Task: estimate the DFT-PBEsol result for tetragonal Ba$_{2}$ZrSnO$_{6}$ (barium zirconium tin oxide) (space group P4/mmm, No. 123) ([001] axis strained uniaxially by -3%).
Answer: cell volume per atom 14.2 Å^3/atom

Task: estimate the PET-MAD-S 1.6 (machine-learned potential) result for orthorhombic TaVO$_{5}$ (tantalum vanadium oxide) (space group Pmm2, No. 25).
Answer: cell volume per atom 12.9 Å^3/atom
As measured, TaVO5 (Pnma) has a volume of 16.19 Å³/atom (diffraction).

Task: estimate the PET-MAD-S 1.6 (machine-learned potential) result for Hg2AsF (space group R3m).
Answer: cell volume per atom 25.0 Å^3/atom

Q: What does DFT-PBEsol give for hexagonal lutetium (space group P6$_{3}$/mmc, No. 194)?
A: The cell volume per atom is 27.9 Å^3/atom.
In experiments on it, the volume is 29.69 Å³/atom (diffraction).

Task: estimate the SevenNet-0 (machine-learned potential) result for orthorhombic Pb$_{2}$BiTaO$_{6}$ (lead bismuth tantalum oxide) (space group Amm2, No. 38).
Answer: cell volume per atom 17.7 Å^3/atom

Q: What does DFT-PBE give for rhombohedral Au$_{4}$Li intermetallic (space group R$\bar{3}$m, No. 166) (biaxial ε$_{∥}$ = -0.5%, (0001) plane)?
A: The cell volume per atom is 17.1 Å^3/atom.

Task: estimate the SevenNet-l3i5 (machine-learned potential) result for HfTi3Si8 (space group C222) (+2% biaxial strain in the (001) plane).
Answer: cell volume per atom 15.0 Å^3/atom

Task: estimate the DFT (LDA) result for tetragonal niobium diarsenide (space group I4/mmm, No. 139).
Answer: cell volume per atom 16.2 Å^3/atom
In the lab, NbAs2 (C2/m) shows a volume of 18.01 Å³/atom (295 K, diffraction).

Task: estimate the SevenNet-0 (machine-learned potential) result for orthorhombic AsIn$_{6}$P$_{5}$ (space group C222, No. 21) (biaxial ε$_{∥}$ = +1.2%, (001) plane).
Answer: cell volume per atom 27.1 Å^3/atom

Q: What does DFT-PBE give for tetragonal ordered SnS$_{0.2}$Te$_{0.8}$ (space group I4/mmm, No. 139)?
A: The cell volume per atom is 31.4 Å^3/atom.

Q: What does DFT-PBE give for trigonal HfTi$_{2}$N$_{3}$ (hafnium titanium nitride) (space group P$\bar{3}$m1, No. 164)?
A: The cell volume per atom is 10.4 Å^3/atom.

Task: estimate the PBE+D3(BJ) result for Bi2Te3 (space group R-3m).
Answer: cell volume per atom 33.4 Å^3/atom
When it is measured, the volume is 33.95 Å³/atom (diffraction).